Calculated properties

compound; symmetry; case; theory; remark; result; experimental value
CoPdGeSi(100) surface; P2₁, monoclinic; 14.1 Å slab; GGA-PBEsol; -; electronic density of states near the Fermi level (within about 0.2 eV) 0.534 states/eV per atom; -
AlVO₄(100) surface; I-4m2, tetragonal; 5.5 Å slab; GGA-PBEsol; -; ionization potential (IP) 7.27 eV; -
HfTaTe₄; P2/m, monoclinic; nanosheet, 1-layer slab; GGA-PBEsol; -; electronic density of states near the Fermi level (within about 0.2 eV) 0.516 states/eV per atom; -
SrTiO₃; Pm, monoclinic; neutral point defect Oᵢ, supercell of 30 atoms; B3LYP; -; "calculated largest gap near E_F 3.631 eV; calculated E_gap (HOMO-LUMO) 3.631 eV"; undoped SrTiO3 (Pm-3m): band gap = 3.2 eV (298 K)
SnSb₂S₂Te₂; R3m, rhombohedral; point defect As_{Te} (3-fold site), 1 in every 8 substituted; rev-vdW-DF2; -; substitution energy 0.14 eV; -
Ba₂ZrSnO₆; P4/mmm, tetragonal; neutral point defect V_{Ba}, supercell of 30 atoms; r²SCAN; -; "calculated largest gap near E_F 3.828 eV; calculated E_gap (HOMO-LUMO) 0.000 eV"; undoped BaZr0.5Sn0.5O3 (alloy, Pm-3m): band gap = 4.2 eV (UV-vis diffuse reflectance at room temperature)
rhombohedral MoS₂; -; -; r²SCAN; doubtful: it includes the strain energy of another functional's geometry; heat of formation -0.99 eV/atom; MoS2 (P63/mmc): formation enthalpy = -65.8 kcal/mol (298 K)
Ga₃N₂P; P3m1, trigonal; point defect Ge_{Ga} (site 3 of 6), 1 in every 18 substituted; LDA; -; electronic density of states near the Fermi level (within about 0.4 eV) 0.111 states/eV per atom; -
IrCoGeSi(001) surface; P2₁, monoclinic; 14.3 Å slab; GGA-PBE; -; surface formation energy 1.40 J/m²; -
CuSe; P4/nmm; -; PBE+D3(BJ); -; electronic density of states near the Fermi level (within about 0.4 eV) 0.668 states/eV per atom; -
In₃AsSb₂(010) surface; Imm2, orthorhombic; 20.3 Å slab; PBE+D3(BJ); -; ionization potential (IP) 4.55 eV; -
ScNbC2; R-3m; neutral Nb vacancy, under -0.5% of biaxial strain in the (0001) plane ({111} on the underlying cubic axes), 28-atom cell; GGA-PBE; -; electronic density of states near the Fermi level (within about 0.4 eV) 0.360 states/eV per atom; -